DFT results

Compound	Space group	System	measured	Method	Remark	Result
N-Nb2O5	C2/m	-3.6% biaxial strain in the (001) plane, other dimensions held	Nb2O5 (phase not stated): band gap = 3.4 eV (n-type)	PBEsol	doubtful: the cell isn't fully relaxed	calculated band gap 1.91 eV
C$_{38}$H$_{52}$N$_{2}$O$_{2}$	P-1, triclinic	-	-	r²SCAN+D4	-	calculated smallest valence-to-conduction band gap at the same k-point 2.322 eV
CoAg$_{4}$Cu$_{5}$	P3m1, trigonal	-	-	MS-PBEl	-	calculated band gap 0.00 eV
Ca$_{2}$PdCuP$_{2}$	P-6m2, hexagonal	-	-	r2SCAN	-	unit-cell parameter a 4.034 Å; unit cell dimension c 8.186 Å; crystal density 4.491 g cm⁻³; mean nearest-neighbour (NN) spacing 2.583 Å; smallest first-neighbour distance of phosphorus 2.329 Å; distance from phosphorus to the furthest atom in its first coordination sphere 2.329 Å
VZrS$_{2}$Se$_{2}$	P-3m1, trigonal	-	-	HSE06	-	largest on-site spin moment 1.374 μ_B
TiCr$_{2}$S$_{6}$	C2/m, monoclinic	+1.5% uniaxial strain along [010], other dimensions held	-	HSE06	-	net spin moment 0.50 μB per atom
C12H8Br2AgN4	P-1, No. 2	lattice parameters set to C12H8Br2CuN4 values	-	rVV10	doubtful: a missing or small moment may come from starting with too little spin, or none	calculated band gap 0.00 eV
La$_{2}$Mn$_{2}$O$_{5}$	Pbam, orthorhombic	-	-	SevenNet-0 (machine-learned potential)	-	volume 14.9 Å^3/atom
Zn$_{6}$S$_{5}$Se	R3m, rhombohedral	-	-	PBEsol	-	electron effective mass m* 0.16 m_e
NiCo$_{4}$	I4/mmm, tetragonal	-	-	PET-OMat-S (machine-learned potential)	-	lowest optical-branch frequency at the BZ center (negative for an imaginary mode) 130.3 1/cm
Sc$_{2}$Cu$_{2}$Al$_{2}$InSn	Cmmm, orthorhombic	+2.25% biaxial strain in the (100) plane, other dimensions held	-	r2SCAN	-	mean nearest-neighbour (NN) spacing 2.922 Å; smallest first-neighbour distance of scandium 2.957 Å; distance from scandium to the furthest atom in its first coordination sphere 3.005 Å
SbO$_{2}$	I4$_{1}$/amd, tetragonal	on the lattice of BiO2	-	WC	-	electronic density of states near the Fermi level (within about 0.2 eV) 0.207 states/eV per atom
ReSSe	Cm	-	-	rev-vdW-DF2	-	lowest optical-branch frequency at the BZ center (negative for an imaginary mode) 65.55 1/cm
SbGaO$_{3}$	Cm, monoclinic	-	-	r2SCAN	-	volume 13.1 Å^3/atom
MgHf2B6	P6/mmm	-	-	PBEsol	-	elastic stiffness coefficient c$_{33}$ 439.3 GPa; elastic stiffness coefficient c$_{44}$ 202.0 GPa; Poisson's ratio (Hill) 0.142; speed of sound (longitudinal, polycrystalline) 7.738 km s⁻¹; polycrystalline transverse sound velocity 4.999 km s⁻¹; elastic-constant Debye temperature T$_{D}$ 767.4 K
PtNi$_{7}$	P-6m2, hexagonal	+2.4% biaxial strain in the (0001) plane	-	r2SCAN	doubtful	total energy per atom referenced to zero strain 12.61 meV atom⁻¹
Mn$_{5}$Ga$_{2}$Ge	I-4m2, tetragonal	-	-	PBEsol	not the ground state	volume 12.2 Å^3/atom
HfMn$_{3}$Mg$_{8}$	P3m1, trigonal	-	-	r2SCAN	-	ΔE$_{f}$ 0.28 eV per atom
LaAu$_{4}$In$_{2}$	I4/mmm, tetragonal	-	-	r2SCAN	-	ΔE$_{f}$ -0.58 eV per atom
Mg$_{4}$Nb$_{2}$S$_{9}$	P6$_{3}$/m, hexagonal	-	-	MACE-MPA-0+D3(BJ) (machine-learned potential)	-	volume 20.3 Å^3/atom
RuCo$_{2}$PtRh$_{2}$Al$_{6}$	Pmm2, orthorhombic	-	-	TM	-	electronic density of states near the Fermi level (within about 0.4 eV) 0.343 states/eV per atom
Ga$_{4}$Al$_{2}$P$_{3}$As$_{3}$	Pm, monoclinic	-	-	r2SCAN	-	harmonic average of the effective mass of holes over crystal directions 0.213 m_e
CSe$_{2}$	Pnma, orthorhombic	at 4 GPa	-	B1WC	-	calculated smallest valence-to-conduction band gap at the same k-point 2.299 eV
TaNb2Mo8	C2/m	-1% biaxial strain in the (001) plane	-	r²SCAN+SOC	-	electronic density of states near the Fermi level (within about 0.4 eV) 0.486 states/eV per atom
CsBaAs	P-62m, hexagonal	-	-	PBEsol	doubtful: the gap is so narrow that the bands may be crossed or inverted	calculated smallest valence-to-conduction band gap at the same k-point 0.034 eV
Ba$_{3}$La$_{3}$YO$_{9}$	R3, rhombohedral	-	-	SevenNet-l3i5 (machine-learned potential)	-	volume 19.6 Å^3/atom
Ni$_{4}$In$_{3}$Sn$_{3}$	P2/c, monoclinic	-	-	HSE06	-	calculated band gap 0.00 eV
Sr$_{3}$MgO	Pm-3m, cubic	-	-	HSE06	-	calculated band gap 0.00 eV
AuIn$_{2}$	Fm-3m, cubic	-1.5% uniaxial strain along [111]	-	SCAN+rVV10	-	electronic density of states near the Fermi level (within about 0.2 eV) 0.282 states/eV per atom; average Fermi velocity 12.67 10⁵ m/s; total energy per atom referenced to zero strain -0.105 meV atom⁻¹; uniaxial stress (tension positive) -0.915 GPa
Ti$_{2}$TaAl$_{3}$	Cmmm, orthorhombic	-	-	vdW-DF3-opt2	doubtful: it includes the strain energy of another functional's geometry	ΔE$_{f}$ -0.36 eV per atom
Al4Ru5	I4/mmm	-	-	PET-OMat-S (machine-learned potential)	-	ΔE$_{f}$ -0.05 eV per atom
tetragonal CaTiO$_{3}$ perovskite	-	-2.25% uniaxial strain along [001]	unstrained CaTiO3 (I4/mcm): a = 5.498, c = 7.783 Å (298 K, diffraction); unstrained CaTiO3 (orthorhombic, Pnma): density = 4.1 g/cm³	HSE06	-	unit-cell parameter a 5.400 Å; unit cell dimension c 7.580 Å; crystal density 4.085 g cm⁻³; mean nearest-neighbour (NN) spacing 2.022 Å; smallest first-neighbour distance of oxygen 1.895 Å; distance from oxygen to the furthest atom in its first coordination sphere 1.952 Å